Simulation summary

Formula, Symmetry, System, Functional, Remark, Result, measured
LaOBr, -, "(101) thin film, ~14 Å thick", DFT-PBEsol, -, lattice parameter a 4.116 angstrom; lattice constant b 8.421 angstrom; avg. NN distance rNN 2.603 angstrom; distance between the outermost atomic planes 13.19 angstrom, -
fct PtFe, -, -, DFT (r2SCAN), -, lattice parameter a 2.730 angstrom; c-axis length 3.732 angstrom, "a = 2.722, c = 3.7 Å"
Pb4Mg2S5Se, Pmm2, -, hybrid DFT (HSE06), -, lattice parameter a 3.995 angstrom; lattice constant b 5.869 angstrom; c-axis length 12.39 angstrom, -
In2CdO4, I4_1/amd, "Ti substitutional on Cd (Ti(Cd)), sublattice concentration 1/4", DFT (r2SCAN), -, lattice parameter a 6.505 angstrom; c-axis length 9.249 angstrom; avg. dopant–NN distance (4 neighbors) 1.873 angstrom; ΔV/V (per-atom volumes) 0.498 %, -
CuBa2O3, Immm, "Ta substitutional on Cu (Ta(Cu)), sublattice concentration 1/5", DFT (r2SCAN), -, lattice parameter a 3.820 angstrom; lattice constant b 4.235 angstrom; c-axis length 13.06 angstrom; avg. dopant–NN distance (4 neighbors) 1.949 angstrom; ΔV/V (per-atom volumes) 3.484 %, -
Sc6Te2Se, C2/m, -, DFT (r2SCAN), -, lattice parameter a 11.53 angstrom; lattice constant b 3.856 angstrom; c-axis length 9.246 angstrom; mass per unit volume 4.888 g/cm^3; avg. NN distance rNN 2.782 angstrom; interaxial angle β in the conventional cell 93.25 degrees, -
TiHf6N7, I4/mmm, "Zr substitutional on Hf (Zr(Hf)) (site 1 of 3), 16.7% Zr-doped", DFT (r2SCAN), -, lattice parameter a 3.183 angstrom; avg. dopant–NN distance (6 neighbors) 2.256 angstrom; ΔV/V (per-atom volumes) 0.599 %, -
AgKCl3, C2/c, "Na substitutional on K (Na(K)), sublattice concentration 1/6", DFT (r2SCAN), -, lattice parameter a 15.54 angstrom; lattice constant b 4.289 angstrom; c-axis length 9.769 angstrom; avg. dopant–NN distance (8 neighbors) 3.167 angstrom; ΔV/V (per-atom volumes) -0.855 %, -
ordered Si3.5Ge1.5C2, R3, "N substitutional on C (N(C)) (site 2 of 2), 12.5% N-doped", DFT (r2SCAN), -, lattice parameter a 9.039 angstrom; c-axis length 8.398 angstrom; avg. dopant–NN distance (4 neighbors) 1.974 angstrom; ΔV/V (per-atom volumes) -0.679 %, -
ordered Sn0.4Si0.6, I-4m2, -, DFT (r2SCAN), -, lattice parameter a 4.161 angstrom; c-axis length 29.64 angstrom, -
BiScK2Te4, P2/m, "As substitutional on Te (As(Te)) (next to 2 Bi, 3 K and 1 Sc), sublattice concentration 1/16", DFT (r2SCAN), -, lattice parameter a 7.734 angstrom; lattice constant b 4.382 angstrom; c-axis length 8.542 angstrom; avg. dopant–NN distance (6 neighbors) 3.137 angstrom; ΔV/V (per-atom volumes) -1.121 %, -
Ta2CrPd9, P4/mmm, -, DFT (r2SCAN), -, lattice parameter a 3.929 angstrom; c-axis length 11.78 angstrom, -
Cu4Pd8La, C2/m, "Au substitutional on Pd (Au(Pd)) (12-fold site), sublattice concentration 1/16", DFT (r2SCAN), -, lattice parameter a 10.23 angstrom; lattice constant b 8.909 angstrom; c-axis length 5.020 angstrom; avg. dopant–NN distance (12 neighbors) 2.806 angstrom; ΔV/V (per-atom volumes) 0.696 %, -
InPt3, C2/m, -, DFT (r2SCAN), -, lattice parameter a 5.783 angstrom; lattice constant b 5.783 angstrom; c-axis length 8.296 angstrom, -
rhombohedral Al4C3, -, "Cu substitutional on Al (Cu(Al)) (site 2 of 2), sublattice concentration 1/16", DFT (r2SCAN), -, lattice parameter a 3.346 angstrom; c-axis length 24.76 angstrom; avg. dopant–NN distance (4 neighbors) 2.181 angstrom; ΔV/V (per-atom volumes) 0.027 %, -
Ge4SSeTe2, R3m, -, DFT-PBEsol, -, lattice parameter a 4.010 angstrom; c-axis length 40.13 angstrom, -
Al3Ga4Sb7, P1, -, DFT (r2SCAN), -, lattice parameter a 6.152 angstrom; lattice constant b 7.532 angstrom; c-axis length 9.727 angstrom, -
Zn3S2Se, Pm, -, DFT (r2SCAN), -, lattice parameter a 6.712 angstrom; lattice constant b 3.876 angstrom; c-axis length 9.491 angstrom, -
MoNa5NO4, Cmcm, "S substitutional on N (S(N)), sublattice concentration 1/4", hybrid DFT (HSE06), -, lattice parameter a 9.894 angstrom; lattice constant b 5.870 angstrom; c-axis length 10.66 angstrom; mean dopant–nearest-neighbour distance 2.297 angstrom; ΔV/V (per-atom volumes) 2.493 %, -
Sc5Ag4Cd, P4/mmm, -, DFT (r2SCAN), -, lattice parameter a 3.433 angstrom; c-axis length 17.28 angstrom; mass per unit volume 6.269 g/cm^3; avg. NN distance rNN 2.963 angstrom; Cd–neighbour distance averaged over the 14 closest atoms 3.232 angstrom, -
FeZrScGe2, C2/m, -, DFT (r2SCAN), -, lattice parameter a 10.02 angstrom; lattice constant b 3.971 angstrom; c-axis length 9.649 angstrom; mass per unit volume 6.660 g/cm^3; avg. NN distance rNN 2.492 angstrom; interaxial angle β in the conventional cell 118.8 degrees, -
PtFe8Ti3, P3m1, -, DFT (r2SCAN), doubtful, lattice parameter a 4.823 angstrom; c-axis length 7.833 angstrom, -
CoMn2B2, Cmmm, "Pd substitutional on Co (Pd(Co)), sublattice concentration 1/6", DFT (r2SCAN), -, lattice parameter a 2.945 angstrom; lattice constant b 10.65 angstrom; c-axis length 2.994 angstrom; avg. dopant–NN distance (2 neighbors) 2.211 angstrom; ΔV/V (per-atom volumes) 2.312 %, -
Bi2YbO4I, P4/mmm, -, DFT (r2SCAN), -, lattice parameter a 3.900 angstrom; c-axis length 9.716 angstrom; mass per unit volume 8.787 g/cm^3; avg. NN distance rNN 2.404 angstrom; Yb–neighbour distance averaged over the 8 closest atoms 2.383 angstrom, "a = 3.866, c = 9.505 Å (tetragonal P4/mmm, 30 K, time-of-flight neutron powder diffraction)"